Computed values

Crystal  Symmetry  Functional  Remark  Result  experiment
RhCo8  I4/mmm  DFT-r2SCAN  -  magnetic moment 1.77 μB per atom  -
In2Se5  I4/m  r2SCAN+rVV10  -  in-plane (ab) electron effective mass 0.21 mₑ; me*[001] 0.25 mₑ  -
NiCo3La4  Pmm2  DFT-r2SCAN  -  atomic volume 24.5 Å³ per atom  -
Zn3Ag  Cmcm  DFT-r2SCAN  -  bare conduction-electron plasma energy Ep 8.61 eV; minimum Drude plasma frequency over polarization directions 8.34 eV; lowest bulk plasmon energy 11.28 eV; −Re(ε)/Im(ε) at a wavelength of 633 nm 0.09; solar absorptance of an opaque sample 23 %; T_lum (film thickness 10 nm) 12 %  -
LaBO3  Cmcm  r2SCAN shifted to the HSE06 gap  -  photon energy hν at the 1 per micron onset of direct absorption 6.76 eV; calculated absorption onset relative to the band gap 0.31 eV; photon energy hν at the 10 per micron onset of direct absorption 6.98 eV; direct optical absorption coefficient α at λ = 589 nm 0.00 per μm; ideal solar cell efficiency for a 0.5 μm thick absorber with direct absorption only 0.0 %  -
Cd2MnSbO6  C2/m  r2SCAN+U  -  cadmium electric field gradient (Vzz) -9.50 ×10²¹ V/m²; ηQ(Cd) 0.30; manganese electric field gradient (Vzz) -1.28 ×10²¹ V/m²; ηQ(Mn) 0.07; absolute value of the nuclear quadrupole coupling constant of manganese 10.2 MHz; highest zero-field quadrupole resonance frequency of the Mn nuclei 3.07 MHz  -
Sn3AuPd12  P4/mmm  DFT-r2SCAN  -  plasma energy 3.03 eV; rms band velocity at the Fermi level 2.60 ×10⁵ m/s; figure of merit ρ0λ 16.2 ×10⁻¹⁶ Ω m²; lowest plasma frequency ωp 2.79 eV; maximum plasma energy ħω_p 3.14 eV; ρ0λ along the best axis 15.8 ×10⁻¹⁶ Ω m²  -
Al8Ga2Hf  Immm  DFT-r2SCAN  -  real part of the dielectric constant at a wavelength of 633 nm -11; imaginary relative permittivity (2nk) at 633 nm 36  -
AgCaBa  P21/c  DFT-r2SCAN  -  absolute value of the nuclear quadrupole coupling constant of calcium 1.57 MHz; highest zero-field quadrupole resonance frequency of the Ca nuclei 0.333 MHz; silver electric field gradient (Vzz) -5.31 ×10²¹ V/m²; ηQ(Ag) 0.89  -
Hf3Ca2O8  C2/m  DFT-r2SCAN  -  elastic tensor component C46 -4.5 GPa  -
Pu3Rb4O10  P21/c  r2SCAN+U  -  calculated direct band gap 0.35 eV; calculated Eg (with SOC) 0.12 eV  -
Sr3Zn2Sn4  C2/m  DFT-r2SCAN  -  Fermi-level density of states 0.24 per eV per atom  -
Ba2SbO2SI  P21/m  r2SCAN + spin-orbit coupling  -  hole-band spin splitting 0.00 meV; linear spin-splitting coefficient for holes 0.00 eV Å; conduction-band spin splitting Δc 0.00 meV; SOC-induced spin-splitting parameter α (conduction band) 0.00 eV Å  -
C13H10Br2N2  C2/c  DFT-HSE06  -  calculated direct band gap 4.48 eV; calculated Eg (with SOC) 4.42 eV  -
CrZn3N4  Pmn21  DFT-r2SCAN  -  bandgap pressure coefficient αP 3.5 meV/GPa; calculated slope of Eg versus the natural logarithm of volume -0.60 eV; calculated volume deformation potential of the minimum direct band gap -0.74 eV; bulk modulus under hydrostatic loading 169 GPa  -
NiTiO3  R3c  r2SCAN+U  -  atomic volume 10.1 Å³ per atom  NiTiO3 (R-3): volume 10.08 Å³/atom (diffraction)
Ru3V2Ge  Cmmm  DFT-r2SCAN  -  T_Curie 239 K; mean-field ordering temperature 338 K; Weiss temperature 121 K; spin-wave bandwidth 418 meV  -
Al2WTi3  P4/mmm  DFT-r2SCAN  metallic, and in good metals electrons carry most of the heat  K/μ 2.03; speed of sound (longitudinal) 5.96 km s⁻¹; transverse wave speed cT 3.25 km s⁻¹; Debye-averaged speed of sound 3.62 km s⁻¹; TD 427 K; amorphous limit of the lattice thermal conductivity 1.1 W/(m K)  -
CoCaPN  P4/nmm  DFT-r2SCAN  -  magnetic moment 0.00 μB per atom  -
C16H19BrFeO3  P21  r2SCAN + spin-orbit coupling  -  band gap Eg including spin-orbit coupling (r2SCAN) 3.18 eV  -
Fe8Mo3W  R3m  DFT-r2SCAN  -  W 5d projected DOS at the Fermi level (states/eV per W atom) 1.09; Mo 4d projected DOS at the Fermi level (states/eV per Mo atom) 1.35; Fe 3d projected DOS at the Fermi level (states/eV per Fe atom) 0.73  -
RuCoY2Si2  P-4m2  DFT-r2SCAN  -  Fermi-level density of states 0.43 per eV per atom  -
Rb5AgO5C  Pmm2  DFT-HSE06  -  calculated direct band gap 2.49 eV; calculated Eg (with SOC) 2.46 eV  -
Sc4PtAg  F-43m  DFT-r2SCAN  -  elastic tensor component C11 133 GPa; elastic tensor component C12 61.4 GPa; elastic tensor component C44 24.3 GPa  -
Rh4YGe6  I-42m  DFT-r2SCAN  -  real part of the dielectric constant at a wavelength of 633 nm 18; imaginary relative permittivity (2nk) at 633 nm 20  -
Zr2MoAl  P4/mmm  DFT-r2SCAN  -  Zr 4d projected DOS at the Fermi level (states/eV per Zr atom) 0.45; Mo 4d projected DOS at the Fermi level (states/eV per Mo atom) 0.85; Al 3p projected DOS at the Fermi level (states/eV per Al atom) 0.35  -
CaSrOTe  P4/nmm  DFT-r2SCAN  -  elastic tensor component C11 87.5 GPa; elastic tensor component C12 80.2 GPa; elastic tensor component C13 13.6 GPa; elastic tensor component C33 88.1 GPa; elastic tensor component C44 17.9 GPa; elastic tensor component C66 71.4 GPa  -
Al4CoSc2Ge2  I4/mmm  DFT-r2SCAN  -  Sc 3d projected DOS at the Fermi level (states/eV per Sc atom) 0.49; Co 3d projected DOS at the Fermi level (states/eV per Co atom) 0.26; Al 3p projected DOS at the Fermi level (states/eV per Al atom) 0.085; Ge 4s projected DOS at the Fermi level (states/eV per Ge atom) 0.004; Ge 4p projected DOS at the Fermi level (states/eV per Ge atom) 0.11  -
Sn6Fe6Y  Immm  DFT-r2SCAN  -  Y 4d projected DOS at the Fermi level (states/eV per Y atom) 0.59; Fe 3d projected DOS at the Fermi level (states/eV per Fe atom) 0.48; Sn 5s projected DOS at the Fermi level (states/eV per Sn atom) 0.034; Sn 5p projected DOS at the Fermi level (states/eV per Sn atom) 0.16  -
Mo2WTa3  P4/mmm  DFT-r2SCAN  -  modulus of rigidity 76.5 GPa; tensile modulus 208 GPa; Poisson ratio 0.36; density 15.2 g/cc; bulk modulus under hydrostatic loading 246 GPa; AU 0.40  -
Ni2Sr3Ge3  Cmcm  DFT-r2SCAN  -  optical reflectivity R at 450 nm 39 %; optical reflectivity R at 550 nm 41 %; optical reflectivity R at 633 nm 48 %; optical reflectivity R at 650 nm 48 %  -
Pu2ULaO8  Pmmm  r2SCAN+U  -  oxygen 2p occupation number per atom 4.7; centre of gravity of the occupied O 2p states with respect to the top of the valence band -3.19 eV  -